Computed values

Compound	Space group	Case	Functional	Remark	Theoretical band-gap energy [eV]	observed
RbRhS2	R-3m	-	rVV10	-	1.0	-
2H-tantalum ditelluride	P63/mmc	-	optB88-vdW	-	0.0	TaTe2 (C2/m): band gap 0 eV (metallic, no gap)
ZnN6	C2	(010) plane strained biaxially by +0.8%	PBEsol	-	3.4	-
Pb6S2SeTe3	Pmmm	(001) plane strained biaxially by +0.75%	HSE06	-	0.4	-
MoZrSeTe3	P3m1	+0.75% shear strain between [11-20] and [0001]	HSE06	-	0.0	-
BeZn3Se4	P-43m	-3% [001] uniaxial strain	HSE06	-	2.9	-
C6H9N5Pd	P-1	at p = 8 GPa	DD-r2SCANH	-	5.4	-
lead metastannate (PbSnO3)	I4/mcm	(001) plane strained biaxially by +1.5%	DD-PBE0	-	2.8	unstrained PbSnO3 (Fd-3m): band gap 2.8 eV (powder, UV-vis diffuse reflectance)
Al5As4Sb	R-3m	-	HSE06	-	0.0	-
Nb5W4Co	P4/mmm	(100) plane strained biaxially by -3%	HSE06	not the ground state; doubtful	0.0	-
MgHgCd2Te4	R3m	-	PBEsol	-	0.4	-
WAsS5	C2/c	-	HSE06	-	0.0	-
CaTiPb2O6	F-43m	with the lattice vectors of SrTiPb2O6	revPBE0	-	4.2	-
Ta2Se3	P21/m	(001) plane strained biaxially by -1.5%	OFR2	-	0.0	-
C18H22As2O4	P-1	-	B3PW91	-	4.0	-
silver(I) oxide (Ag2O)	Fd-3m	-	HSE06	-	2.1	Ag2O (Pn-3m): band gap 1.2 eV (300 K)
Ce2AgAuSn2	P3m1	with the lattice vectors of Ce2AgAuGe2	r2SCAN	doubtful: the cell isn't fully relaxed	0.0	-
monoclinic barium bismuthate	C2/m	+1.5% [001] uniaxial strain	SCAN	-	0.2	-
Br	I-43m	-	GLLB-SC	-	2.4	-
PtVGeSi	P4mm	-	HSE06	-	0.0	-
PdHF6	C2/m	(001) plane strained biaxially by -0.75%	r2SCAN+D3(BJ)	-	0.0	-
Sr2Ca2Bi2Se	I4/mmm	at p = 4 GPa	r2SCAN	-	0.9	-
NbCo4Al3	P4/mmm	-	HSE06	-	0.0	-
Ag4Zn2SnSiO8	P1	(100) plane strained biaxially by -0.8%	GW (G₀W₀@r2SCAN)	-	1.5	-
potassium hexafluoroplatinate(IV) (K2PtF6)	P-3m1	-	vdW-DF-cx	-	2.5	-
V2MoTe6	C2/m	-	PBEsol+DMFT	-	0.0	-
Ti2BiAs	R-3m	with the lattice vectors of Zr2BiAs	SCAN+rVV10	-	0.0	-
Zr3Ta3In2	I4mm	with the lattice vectors of Ta3Nb3In2	HSE06	-	0.0	-
V2GaB	P63/mmc	on the lattice of V2GaC	r2SCAN+rVV10	-	0.0	-
L10 NiFe	-	sheared by +1.12% between the [001] and [100] axes	LDA	-	0.0	-
Mo2OsTe4	P-1	-	BEEF-vdW	-	0.4	-
C6H10Cl4N4Sn	P-1	at p = 4 GPa	rVV10	-	1.4	-